First-principles data

We ran WC on Hf<sub>4</sub>AuCdC<sub>2</sub> (hafnium gold cadmium carbide) (P-6m2) (on the lattice of Hf4AuZnC2) and found that its calculated energy gap is 0.00 eV.
When hexagonal cadmium telluride (+0.8% biaxial strain in the (10-10) plane) is calculated with B3LYP, the calculated energy gap is 1.59 eV. Experimentally, CdTe (P63mc) has a band gap of 1.47 eV (film, UV-Vis absorption).
When Fe3Al2Ga (P-3m1) is calculated with DFT-HSE06, the calculated energy gap is 0.00 eV.
When KPrCdSe<sub>3</sub> (potassium praseodymium cadmium selenide) (Cmcm) is calculated with DFT-HSE06 (remark: doubtful), the calculated energy gap is 2.91 eV.
We ran DFT-HSE06 on beta-lead(II) oxide (Pbcm) and found that its calculated energy gap is 2.95 eV. Experimentally, PbO (Pbcm) has a band gap of 2.8 eV (massicot).
When ScZrBi intermetallic (I4/mmm) (-3% biaxial strain in the (110) plane) is calculated with revTPSS, the calculated energy gap is 0.00 eV.
When PbHg<sub>3</sub>SeTe<sub>3</sub> (Pmm2) is calculated with DFT-HSE06, the calculated energy gap is 1.01 eV.
When NbIr<sub>2</sub>Al<sub>3</sub> intermetallic (P4/mmm) (on the lattice of NbNi2Al3) is calculated with DFT (LDA), the calculated energy gap is 0.00 eV.
When MgSb<sub>4</sub>O<sub>8</sub> (P-1) is calculated with DFT-PBEsol, the calculated energy gap is 1.60 eV.
We ran DFT-r2SCAN on wurtzite-stannite Cu2HgGeS4 (Pmn21) (+2.25% biaxial strain in the (010) plane) and found that its calculated energy gap is 0.21 eV. When unstrained Cu2HgGeS4 (high-temperature orthorhombic, Pmn21) is measured, the band gap is 1.6 eV.
When Fe<sub>2</sub>Pt<sub>3</sub>Al intermetallic (Cmmm) (spins alternating (100) planes) is calculated with DFT-PBEsol, the calculated energy gap is 0.00 eV.
When PtAu2AgIn2 (R3m) (at 4.5 GPa) is calculated with DFT-HSE06, the calculated energy gap is 0.00 eV.
When La2ZnPtO6 (R-3) is calculated with DFT-r2SCAN, the calculated energy gap is 2.14 eV.
We ran HSE06+D3(BJ) on HfTi<sub>2</sub>S<sub>6</sub> (hafnium titanium sulfide) (P-31m) and found that its calculated energy gap is 1.03 eV.
We ran DFT-HSE06 on ReCu<sub>2</sub>Zn intermetallic (P4/mmm) and found that its calculated energy gap is 0.00 eV.
When tetragonal rutile vanadium dioxide (+1.12% shear strain between [110] and [001]) is calculated with DFT-HSE06 (remark: doubtful: the cells may be in different spin or electronic states, so their differences needn't come from the stated change), the calculated energy gap is 0.49 eV. Measurements on unstrained VO2 (monoclinic) find a band gap of 0.6 eV (semiconducting phase, approximate value).